Calculated properties

BEEF-vdW gives HfZr3Cl8 (R3m) a B0 of 33 GPa. PET-OMAD-S (machine-learned potential) predicts that Pb3ZnSn2Te6 (Amm2) has a formation energy of -0.28 eV atom⁻¹. PET-MAD-S 1.6 (machine-learned potential) gives CdHg3Te4 (P-4m2) (remark: without LO-TO splitting) a highest-frequency Γ mode without LO–TO splitting of 142 1/cm. r2SCAN gives iridium oxide (Pa-3) an atomic volume of 9.7 Å^3/atom. As measured, IrO2 (P42/mnm) has a volume of 10.68 Å³/atom (diffraction). LDA gives PdAl (Pmmn) (using the NiAl cell parameters) a mean density of states in a window of roughly ±0.2 eV centred on EF of 0.378 states/eV per atom and a Fermi velocity averaged over the Fermi surface of 7.377 10⁵ m/s. DD-r2SCANH predicts that MgCd2S3 (I-4m2) has a calculated band gap of 3.30 eV. HSE06 gives ZnHfN2 (R-3m) a conduction-band effective mass of 0.51 m_e. PBEsol gives CsRbK2Cl4 (P2/m) (remark: without LO-TO splitting) a highest-frequency Γ mode without LO–TO splitting of 150 1/cm. HSE06 gives V3Sn (P4/mmm) a calculated band gap of 0.00 eV. In experiments on V3Sn (A15, Pm-3n), the band gap is 0 eV (a metal, no gap). LDA (VWN) gives NbPtGa (F-43m) (-1% uniaxial strain along [001]) a calculated Eg (direct) of 0.401 eV. HSE06 gives La2Zn2PSbO2 (P4mm) (uniaxial strain ε = +1.5% along [100]) a calculated band gap of 0.72 eV. HSE06 predicts that MgCd2Hg3Te6 (P3m1) has a calculated band gap of 0.64 eV. PBEsol gives CaCdC2N4 (R-3m) (superlattice with a 1 + 1 repeat) (remark: doubtful) a conduction-band effective mass of 0.68 m_e. r2SCAN+rVV10 gives RuRhAl2 (Fm-3m) a calculated band gap of 0.00 eV. r2SCAN predicts that Mg5SeTe4 (I-4m2) (-3% biaxial strain in the (001) plane) has a (001) out-of-plane strain of 3.949 %. r2SCAN gives KLiF2 (R-3m) a crystallographic density Dx of 1.730 g cm⁻³, an average nearest-neighbor distance ⟨dNN⟩ of 1.929 Å, an a-axis length of 3.857 Å, a c lattice constant of 18.78 Å and an avg. NN distance at the Li site (2 neighbors) of 1.688 Å.